First-principles data

## 3C-silicon carbide
GAM results
cell volume per atom: 10.2 Å3/atom
lab value: volume 10.35 Å³/atom (diffraction)

## orthorhombic Nb₂Pd (Fmmm, #69), -0.5% biaxial strain in the (100) plane
DFT (LDA) results
calculated E_gap: 0.00 eV

## Z-phase TaCrN (P4/nmm), +1% biaxial strain in the (100) plane
HISS results
remark: without LO-TO splitting
highest-frequency Γ mode without LO–TO splitting: 623 cm⁻¹

## hexagonal SrAgAuAl₃ (P6₃/mmc, #194)
hybrid DFT (HSE06) results
formation energy from the elements: -0.42 eV/atom

## orthorhombic lanthanum niobate (Cmc2₁, #36)
DFT (r2SCAN) results
mass per unit volume: 5.984 g/cm3
mean NN distance: 2.016 Å
lattice constant a: 3.947 Å
cell parameter along the b axis: 14.64 Å
unit-cell parameter c: 5.683 Å
average nearest-neighbor distance around Nb (CN = 6): 1.995 Å
lab value: LaNbO4 (monoclinic, C2/c): density 5.906 g/cm³ (powder, X-ray density, XRD unit cell)

## trigonal GaAl₂P₃ (P31m, #157)
DFT (LDA) results
remark: doubtful: it includes the strain energy of another functional's geometry
formation energy from the elements: -0.53 eV/atom

## ScNbO4 (Cmc21), +2.4% biaxial strain in the (001) plane
hybrid DFT (HSE06) results
lattice constant a: 3.764 Å
cell parameter along the b axis: 16.26 Å
unit-cell parameter c: 5.135 Å
mass per unit volume: 4.266 g/cm3
mean NN distance: 1.930 Å
longest O bond length in the first coordination shell: 2.294 Å

## tetragonal sodium gallate (I4̄2d, #122), -2% biaxial strain in the (100) plane
DFT-PBEsol results
total energy per atom referenced to zero strain: 4.276 meV per atom
mean in-plane stress σ∥ (positive = tensile): -2.715 GPa

## trigonal SiGe₄C (P3m1, #156), +1.5% uniaxial strain along [1-100]
DFT-PBEsol results
DOS within ~0.2 eV of EF: 0.093 states/eV per atom
total energy per atom referenced to zero strain: 1.659 meV per atom
σ (uniaxial, tension positive): 1.913 GPa

## L21 MnCu₂Al
DFT (r2SCAN) results
lowest q = 0 optical phonon frequency ν_opt (minus sign if imaginary): 149.6 cm⁻¹

## monoclinic Cs₄Pt₂S₂TeSe (Cm, #8), at 4 GPa
DFT-PBEsol results
remark: doubtful
static k value: 9.6

## CdMnSe2 (Pmm2)
PBEsol+DMFT results
remark: not the ground state
calculated E_gap: 1.38 eV

## tetragonal Ti₂TaSb (P4/mmm, #123)
DFT (LDA) results
formation energy from the elements: -0.38 eV/atom

## rhombohedral PbSnSSe (R3m, #160), +1.6% biaxial strain in the (0001) plane
PET-OMat-S (machine-learned potential) results
cell volume per atom: 27.8 Å3/atom

## monoclinic Ag₂TlInI₄ (P2/m, #10)
DFT (r2SCAN) results
lowest q = 0 optical phonon frequency ν_opt (minus sign if imaginary): 19.50 cm⁻¹
average electronic part of the relative permittivity: 6.580
direction-averaged n(0): 2.565

## hexagonal Zr₃ZnGa₃Ge₂ (P6̄2m, #189)
DFT-PBEsol results
remark: without LO-TO splitting
highest-frequency Γ mode without LO–TO splitting: 233 cm⁻¹

## GeS2 (P3121), -1.5% biaxial strain in the (0001) plane
optB88-vdW results
cell volume per atom: 22.8 Å3/atom
lab value: unstrained GeS2 (I-42d): volume 22.88 Å³/atom (diffraction)

## rhombohedral Cs₂Na₂HgAs₂ (R3̄m, #166)
DFT-PBEsol results
lowest q = 0 optical phonon frequency ν_opt (minus sign if imaginary): 30.20 cm⁻¹

## cubic germanium tetrafluoride (I4̄3m, #217), at 4 GPa
DD-RSH-CAM results
calculated lowest direct bandgap: 13.13 eV

## wurtzite gallium nitride, -2.4% uniaxial strain along [1-100]
DFT-PBEsol results
lowest q = 0 optical phonon frequency ν_opt (minus sign if imaginary): 133.7 cm⁻¹
average lattice thermal conductivity at room temperature: 231.6 W/mK
κph(300 K) perpendicular to the c axis: 233.7 W/mK
c-axis component of the lattice thermal conductivity tensor at room temperature: 227.4 W/mK
lattice thermal conductivity (κxx + κyy + κzz)/3 at room temperature with one isotope per element: 312.2 W/mK
lab value: GaN (P63mc): thermal conductivity 2 W/(cm K) (single crystal, 1e+18 carriers per cm³, in the basal plane, 298 K, n-type, laser flash); unstrained GaN (P63mc): thermal conductivity 220 W/(m K), thermal conductivity 200 W/(m K) (along c)

## Pb2MgSnSe4 (P2/m)
DFT-PBEsol results
formation energy from the elements: -0.66 eV/atom

## LiCuAl2Se4 (I-4)
rev-vdW-DF2 results
cell volume per atom: 22.6 Å3/atom

## Ca2SrZr2O7 (I4/mmm)
DFT-PBEsol results
lowest q = 0 optical phonon frequency ν_opt (minus sign if imaginary): -126.1 cm⁻¹
average electronic part of the relative permittivity: 4.412
direction-averaged n(0): 2.101
birefringence (ne − no): 0.037

## rhombohedral Mg₃ZnS₄ (R3̄m, #166)
DFT (r2SCAN) results
remark: without LO-TO splitting
highest-frequency Γ mode without LO–TO splitting: 396 cm⁻¹

## monoclinic RbNaMgO₂ (C2/c, #15)
TM results
electron effective mass: 0.35 mₑ

## monoclinic Sn₃S₂Se₄ (Cm, #8)
TASK results
mh* (harmonic average over directions): 0.512 mₑ

## tetragonal Cd₄S₃Se (I4/mmm, #139)
hybrid DFT (HSE06) results
cell volume per atom: 21.0 Å3/atom

## monoclinic Mn₄S₃Se (Cm, #8)
DFT (LDA) results
remark: not the ground state
net spin moment: 2.40 μB/atom

## rhombohedral CaCd₂ZnTe₄ (R3m, #160)
DFT-PBEsol results
remark: without LO-TO splitting
highest-frequency Γ mode without LO–TO splitting: 223 cm⁻¹

## SnGeS2 (Pm)
rVV10 results
lowest q = 0 optical phonon frequency ν_opt (minus sign if imaginary): 70.73 cm⁻¹
average lattice thermal conductivity at room temperature: 2.200 W/mK
lattice thermal conductivity (κxx + κyy + κzz)/3 at room temperature with one isotope per element: 2.236 W/mK

## orthorhombic TaCo₃ (Fmmm, #69)
optB86b-vdW results
DOS within ~0.4 eV of EF: 1.240 states/eV per atom
spin polarization around the Fermi energy: -34.47 %
largest atomic spin magnetic moment: 0.893 Bohr magnetons

## monoclinic Hf₂TiS₃Se₂Te (Cm, #8)
rVV10 results
bulk modulus B0: 34 GPa